r²SCAN+rVV10 run on LaPb2Sn2 (C2/m) finished: formation energy from the elements = -0.36 eV/atom
r²SCAN+rVV10 run on Bi2I5Cl (Cm) finished: formation energy from the elements = -0.62 eV/atom
PBEsol run on YNiSi2 (Cmcm) finished: formation energy from the elements = -0.87 eV/atom
r²SCAN+rVV10 run on NaTa2O5 (Cmmm) finished: formation energy from the elements = -2.86 eV/atom
r2SCAN run on MoZn2 (Fd-3m) finished: formation energy from the elements = -0.02 eV/atom
r2SCAN run on ZnGaAl2Sb4 (I-42m) finished: formation energy from the elements = -0.16 eV/atom
r²SCAN+rVV10 run on KBaPS4 (Pnma) finished: formation energy from the elements = -1.40 eV/atom
r2SCAN run on Sr3GaN3 (P63/m) finished: formation energy from the elements = -0.81 eV/atom
r²SCAN+D4 run on Ga(NH3)2Cl3 (C2/m) finished: formation energy from the elements = -0.82 eV/atom
HSE06 run on ordered Ba0.5Sr0.5O (R-3m) finished: formation energy from the elements = -2.64 eV/atom
r2SCAN run on La2Cd3In (Pmm2), non-spin-polarized finished: formation energy from the elements = -0.50 eV/atom
r²SCAN+rVV10 run on monoclinic indium(II) selenide finished: formation energy from the elements = -0.64 eV/atom [measured: InSe (R3m): formation enthalpy -118 kJ/mol (at 298 K)]
PBE run on LaIr2B2 (I4/mmm) finished: formation energy from the elements = -0.67 eV/atom
r2SCAN run on SrPtRh2O6 (Cmcm) finished: formation energy from the elements = -1.34 eV/atom
r2SCAN run on YCuZn2O4 (P-3m1) finished: formation energy from the elements = -2.08 eV/atom
r2SCAN run on TlAgS (Pnma) finished: formation energy from the elements = -0.29 eV/atom [measured: formation enthalpy -72.91 kJ/mol (298 K, EMF)]